formula	space group	case	method	remark	result	measured
In3Ga2AlAs6	Cm	neutral Ga vacancy (site 2 of 2), 36-atom cell	GGA-PBE	-	mean outward shift of the defect site's first shell of neighbours -0.197 Å; largest shift of a host atom 0.454 Å	-
PtPdNi$_2$Si$_4$	Pm, #6	neutral Ni-on-Pd antisite defect, 32 atoms per supercell, pure elements as reference	PET-OMat-S (machine-learned potential)	-	formation energy 0.00 eV	-
Ga2Al3P4As	Cm	neutral As-on-Al antisite (site 3 of 3), 30-atom cell	GGA-PBE	doubtful	calculated widest gap near the Fermi level 0.377 eV	-
α-Ta2C	P-3m1	-	GGA-PBEsol	-	volume 13.6 Å³/atom	volume = 13.77 Å³/atom (293 K, diffraction)